| compound | space group | system | expt. | functional | result |
|---|---|---|---|---|---|
| C15 GdIr₂ | - | - | saturation moment per atom = 2.28 μB (cubic Laves) | BLYP | net moment 2.3 μB/atom |
| chalcopyrite LiGaTe2 | I-42d | - | a = 6.338, c = 11.701 Å (chalcopyrite, 300 K, powder XRD) | BEEF-vdW | lattice constant a 6.415 Å; lattice constant c 12.130 Å |
| full-Heusler Pd₂SnTi | - | - | - | optB88-vdW | volume 17 Å³/atom |
| magnetite (iron(II,III) oxide) | Fd-3m, no. 227 | - | volume = 10.57 Å³/atom (diffraction) | PBEsol, at 300 K with vibrations, on the crystal relaxed again in that | volume 10 Å³/atom |
| β-NaFeO2-type lithium thiogallate | - | - | band gap = 4.15 eV | optB86b-vdW | theoretical band gap 3.0 eV |
| As₂EuIn₂ | P6₃/mmc, no. 194 | - | As2EuIn2 (P63/mmc): band gap = 0.1 eV (doped, infrared interband onset) | hybrid DFT (HSE06) | theoretical band gap 0.0 eV |
| sodium hexatitanate (Na₂Ti₆O₁₃) | C2/m, no. 12 | - | formation enthalpy = -6320 kJ/mol (powder, 298.15 K, hydrofluoric acid solution calorimetry) | PBE+D3 | energy of formation -2.9 eV/atom |
| Cs4Ge(P2Se6)2 | Pca21 | on the r2SCAN+rVV10 structure | Cs4Ge(P2Se6)2 (orthorhombic): band gap = 2.0 eV | mTASK | theoretical band gap 2.2 eV |
| Cr₅Se₈Tl | C2/m, no. 12 | - | - | PBE0 | energy of formation -0.8 eV/atom |
| La₂S₅Zr | Pnma, no. 62 | - | - | hybrid DFT (HSE06) | energy of formation -2.2 eV/atom |
| Ba3V2O8 | R-3m | - | - | r2SCANh | energy of formation -3.2 eV/atom |
| Ba₂HgS₅ | Pnma, no. 62 | - | volume = 27.67 Å³/atom (293 K, diffraction) | hybrid DFT (HSE06) | volume 28 Å³/atom |